Benchmark for C12H10CoKN10 (C2/c)

Volume
- calculated, r2SCAN+rVV10: 11.66 Å³/atom
- lab: 12.08 Å³/atom (93 K, diffraction)